Pb2HfNbO6 [I4/m] | DFT-PBE | energy of formation: -2.3 eV per atom
tetragonal GeSiS4 [No. 82], uniaxial [001] strain of +1.5% | DFT-PBE | mean transverse strain: -0.753 %
VO2, sheet | DFT (LDA) | mean distance to the nearest neighbour: 1.905 Å | height between the outermost atoms: 1.976 Å | lattice constant a: 2.821 Å | mean distance from the O site to its 3 nearest neighbours: 1.905 Å
rhombohedral yttrium indium oxide [No. 155] | MACE-MPA-0+D3(BJ) (machine-learned potential) | bulk modulus: 150 GPa
rhombohedral Zr2Hf3N5 [No. 166], uniaxial [1-100] strain of +2% | DFT-r2SCAN | density of states within about 0.2 eV of the Fermi level: 0.318 states/eV per atom | energy relative to the unstrained cell: 5.031 meV/atom | uniaxial stress, positive in tension: 7.135 GPa
CdZnSeTe [R3m], -3.6% biaxial strain in the (10-10) plane | PET-OMat-S (machine-learned potential) (remark: without LO-TO splitting) | top optical phonon: 211 cm⁻¹
orthorhombic WNbO4 [No. 65] | DFT-PBEsol | energy of formation: -2.3 eV per atom
Sc2GaN3 [P-3m1] | DFT-PBE | energy of formation: -1.3 eV per atom
Hg4Sb [R-3m], at 3 GPa | DFT-PBE | density of states within about 0.2 eV of the Fermi level: 0.366 states/eV per atom
trigonal Zn5Cd3S8 [No. 156], uniaxial [1-100] strain of +3% | HSEsol | calculated smallest direct gap: 2.175 eV
hexagonal NbTaC2 [No. 174], under an applied pressure of 2.5 GPa | RPBE | density of states within about 0.4 eV of the Fermi level: 0.532 states/eV per atom
monoclinic Zn3PbSe2Te2 [No. 8], +1.2% equibiaxial strain in (010) | PBE+D3 | volume: 30 Å³ per atom
zinc blende cadmium sulphide [No. 216], uniaxial [001] strain of +2% | DFT-PBEsol (remark: without LO-TO splitting) | top optical phonon: 237 cm⁻¹ [experiment: CdS (F-43m): highest zone-centre phonon 246 cm⁻¹ (film, 4.1 nm, 100 K, in situ resonant Raman)]
orthorhombic Re2V2TaSc [No. 44], under an applied pressure of 12 GPa | DFT-PBE | density of states within about 0.2 eV of the Fermi level: 0.449 states/eV per atom
InGaSe2 [P4/mmm] | DFT-PBEsol (remark: without LO-TO splitting) | top optical phonon: 166 cm⁻¹
monoclinic AlGaN2 [No. 8] | vdW-DF-cx | volume: 11 Å³ per atom